{"compound": "orthorhombic ordered Sn0.5Si0.125Ge0.375", "space_group": "No. 25", "method": "DFT-PBEsol", "density of states within about 0.4 eV of the Fermi level [states/eV per atom]": 0.150}
{"compound": "Ir2Rh", "space_group": "P4/mmm", "system": "(101) surface, 10.5 Å film", "method": "rev-vdW-DF2", "density of states within about 0.2 eV of the Fermi level [states/eV per atom]": 1.191}
{"compound": "Fe2BiSbO8", "space_group": "Immm", "method": "r²SCAN+rVV10", "remark": "not the ground state", "formation energy [eV per atom]": -1.44}
{"compound": "rhombohedral In2O3(11-20) slab", "space_group": "No. 148", "system": "11.1 Å thin film", "method": "DFT (LDA)", "ionization energy [eV]": 6.97, "measured": "In2O3 (Ia-3): ionisation energy 8.15 eV"}
{"compound": "orthorhombic NbV2W9", "space_group": "No. 71", "method": "OFR2", "calculated band gap [eV]": 0.00}
{"compound": "tetragonal CdTe", "space_group": "No. 87", "method": "DFT-PBEsol", "volume [Å³ per atom]": 40.4, "measured": "CdTe (F-43m): volume 34.01 Å³/atom (diffraction)"}
{"compound": "monoclinic In4La3Mg2(0 1 0) slab", "space_group": "No. 12", "system": "9.9 Å thin film", "method": "DFT-PBEsol", "work function [eV]": 3.61}
{"compound": "hexagonal Al3Hf2Pd", "space_group": "No. 194", "system": "Sn_Al defect, 1 out of 18", "method": "r²SCAN+rVV10", "substitution energy [eV]": 0.67}